Calculated properties

Crystal, Space group, Case, Functional, Remark, Result, measured
AlB6As7, R3, -, SOGGA, -, V/N 15 A^3/atom, -
Sc2Ag, No. 139, -, TPSS, -, calculated bandgap energy 0.0 eV, -
TaMo3Se3Te5, No. 156, -, rev-vdW-DF2, -, V/N 24 A^3/atom, -
In3Se, No. 166, -, PBEsol+SOC, doubtful: it includes the strain energy of another functional's geometry, energy per atom referenced to the Imm2 structure -34.67 meV/atom, -
PbPdPt2O6, No. 65, -, MACE-MPA-0 (machine-learned potential), -, bulk elastic modulus 154 GPa, -
kesterite Cu2ZnGeTe4, -, -, DFT-LDA, doubtful: it includes the strain energy of another functional's geometry, formation energy per atom -0.1 eV atom⁻¹, -
WGa12, Im-3, -, PET-OMat-S (machine-learned potential), -, isotropic aggregate VP 3.371 km s⁻¹; transverse wave speed cT in a polycrystalline solid 1.821 km s⁻¹; Debye temperature from elastic constants 232.1 K, -
KCoF3, No. 123, uniaxial strain ε = +0.75% along [001], DFT (PBEsol), -, V/N 13 A^3/atom, unstrained KCoF3 (Pm-3m): volume = 13.49 Å³/atom (diffraction)
FePt2Zn, Pmmm, spins up-up-down, r2SCAN meta-GGA, -, density of states within about 0.4 eV of the Fermi energy 0.557 states/eV per atom; spin polarisation in the vicinity of the Fermi level -4.16 %; maximum spin magnetic moment on a single atom 3.482 μB; ΔE vs. the FM-start solution 120.3 meV per Fe atom, -
Ti3Pb5, No. 47, -, PET-OMat-S (machine-learned potential), -, V/N 25 A^3/atom, -
ScCuS2O8, No. 12, -, HSE06+BSE, -, binding energy Eb of the lowest-energy direct exciton 1.556 eV; reflectivity at 589 nm 7.097 %; real part of the complex refractive index at 589 nm 1.726, -
Ba2AgAuIn, No. 44, "+2.4% strain along the [010] axis, no transverse cell relaxation", DFT-LDA, -, density of states within about 0.2 eV of the Fermi energy 0.695 states/eV per atom, -